compound	space group	system	functional	remark	result	measured
InGa3Al2P6	#5	In_i⁰ center, 36-atom cell, from the pure elements	r²SCAN	-	defect formation energy 4.42 eV	-
MgTa2O6	#136	Sn_Mg center, 1 in 4	HISS	-	theoretical max. energy gap near E_F 2.763 eV; theoretical energy gap between occupied and unoccupied states 1.477 eV	MgTa2O6 (P42/mnm): optical gap = 4.28 eV (at an unstated temperature, from the absorption edge in transmission, on a single crystal)
RuGa2Al6	#157	v_Al⁰ center (13-fold site), 27-atom cell, from the pure elements	HSE	doubtful: it includes the strain energy of another functional's geometry	defect formation energy 0.69 eV	-
La3Co2Ni4(010)	#12	4.0 Å film	PET-OMat-S (machine-learned potential)	-	surface energy 1.12 J/m²	-
Fe7Co5Ni2	#123	Al_Co center (site 2 of 3), 20% Al	r²SCAN	-	D(E) averaged from about 0.4 eV below to about 0.4 eV above E_F 0.735 states/eV per atom; spin polarization P close to the Fermi level -61.16 %; cell spin magnetic moment 29.14 μB; largest local magnetic moment (spin contribution) 3.205 μB	-
Mg4As3	I-43d	-	vdW-DF3-opt2	-	D(E) averaged from about 0.4 eV below to about 0.4 eV above E_F 0.508 states/eV per atom	-
LaIr2Ge	#141	Si_Ge center, 12.5% Si	GGA-PBEsol	-	D(E) averaged from about 0.4 eV below to about 0.4 eV above E_F 0.419 states/eV per atom	-
MoNi2Si2	#127	Ni_Mo⁰ center, 30-atom cell	r²SCAN	-	D(E) averaged from about 0.4 eV below to about 0.4 eV above E_F 0.273 states/eV per atom	-
SrSnF6	#148	-	HSE12s	-	theoretical max. energy gap near E_F 8.707 eV; theoretical energy gap between occupied and unoccupied states 8.707 eV	-
Rh2CoAl3	P4/mmm	(110) surface, 8.3 Å film	HISS	doubtful: it includes the strain energy of another functional's geometry	surface energy 2.19 J/m²	-
Cs2NaTiF6	#225	Ti_i⁰ center, 30-atom cell	GGA-PBEsol	-	largest displacement of a host atom 1.068 Å	-
YScIn2N4(100)	#119	11.8 Å film	WC	doubtful: it includes the strain energy of another functional's geometry	surface energy 1.03 J/m²	-
ordered Ga0.75Al0.25As	#156	-	LDA	-	theoretical max. energy gap near E_F 0.422 eV; theoretical energy gap between occupied and unoccupied states 0.422 eV	Ga0.75Al0.25As (alloy, F-43m): band gap = 1.81 eV (film, 300 K, direct, reflectivity)
MgScAu2	#194	Mg_Sc⁰ center, 32-atom cell	HSE	-	D(E) averaged from about 0.4 eV below to about 0.4 eV above E_F 0.433 states/eV per atom	-
Hf5TaC2	P3m1	-	GGA-PBEsol	-	ΔE_f -0.46 eV atom⁻¹	-
rutile-type NiF2	-	In_Ni center, 1 in 8	PBEsol+DMFT	-	largest screened d-shell local moment in the paramagnetic phase 1.942 μB; largest instantaneous d-electron local moment 1.957 μB	-
Ti5Mo3C2N2	#5	v_Ti⁰ center (site 1 of 4), 36-atom cell, from the pure elements	BEEF-vdW	doubtful: it includes the strain energy of another functional's geometry	defect formation energy 3.00 eV	-
MgTi4N5(001)	#71	7.5 Å film	r²SCAN	-	D(E) averaged from about 0.2 eV below to about 0.2 eV above E_F 0.590 states/eV per atom	-
FePdMnNi	C2/m	-	r²SCAN	-	D(E) averaged from about 0.4 eV below to about 0.4 eV above E_F 0.770 states/eV per atom; spin polarization P close to the Fermi level -30.27 %; largest local magnetic moment (spin contribution) 3.422 μB	-
Y5Ge3O	#193	Cl_O center, 1 in 4	r²SCAN	-	a-axis lattice constant 8.462 Å; unit cell dimension c 6.396 Å; doped-site bond distance d_avg, averaged over the 6 nearest neighbours 2.765 Å; relative change in mean atomic volume 2.435 %	-
NiTa2O6	#136	-	HSE	-	ΔE_f -2.65 eV atom⁻¹	-
Ca2YAl9	#166	Ca_Al⁰ center (site 2 of 3), 48-atom cell	HISS	-	D(E) averaged from about 0.4 eV below to about 0.4 eV above E_F 0.336 states/eV per atom	-
In6Al7	#166	-	r²SCAN	doubtful	D(E) averaged from about 0.4 eV below to about 0.4 eV above E_F 0.376 states/eV per atom	-
BeLa3AlS7	P63	Bi substituting for S (site 1 of 3), 1 in 28	r²SCAN	-	substitution energy E_sub 4.71 eV	-
CaAgAl6	#123	Ge_Al center (4-fold site), 1 in 24	r²SCAN	-	a-axis lattice constant 4.294 Å; unit cell dimension c 8.668 Å; doped-site bond distance d_avg, averaged over the 4 nearest neighbours 2.635 Å; relative change in mean atomic volume 0.421 %	-
Hf3Au5	P4/mmm	(110) surface, 4.9 Å film	HSE	-	theoretical band gap 0.00 eV	-
Ni2CuAl3(110)	#123	6.1 Å film	r²SCAN	-	D(E) averaged from about 0.2 eV below to about 0.2 eV above E_F 0.403 states/eV per atom	-
HgP2	#194	-	MACE-MPA-0 (machine-learned potential)	-	G_VRH 11.81 GPa; E_VRH 29.38 GPa; c11 88.44 GPa; c12 35.53 GPa; c13 6.70 GPa; c33 6.91 GPa	-
akimotoite (MgSiO3)	-	As_Si center, 1 in 8	PBEsol+U	-	cell spin magnetic moment 1 μB; largest local magnetic moment (spin contribution) 0.243 μB	-
Ti3Ta(100)	#44	5.6 Å film	r²SCAN	-	WF 3.37 eV	-
CaMgNiGe2	#119	Sc_Ca center, 1 in 5	GGA-PBEsol	-	D(E) averaged from about 0.4 eV below to about 0.4 eV above E_F 0.392 states/eV per atom	-
CoNiZnGe	F-43m	neutral Zn vacancy, 32-atom cell	BEEF-vdW	doubtful	cell spin magnetic moment 7.334 μB	-